## K2BaWO5 (Imm2)
r2SCAN results
shear modulus: 31.1 GPa
Young's modulus: 80 GPa

## Ge2SeS (R3m)
r²SCAN+rVV10 results
calculated least direct gap: 0.54 eV
lab value: Ge2SeS (alloy, Pnma): smallest direct gap = 1.38 eV (polarised absorption and photoreflectance)

## Ca11La7Os2 (Amm2)
r2SCAN results
largest atomic moment: 0.65 μB
magnetisation: 0.00 T
size of the spin polarisation at Fermi level: 0.0 %
lead of parallel spins over the best other order: -64 meV per magnetic atom

## CsPO3 (caesium metaphosphate) (P21/c)
HSE06 results
calculated band gap: 7.29 eV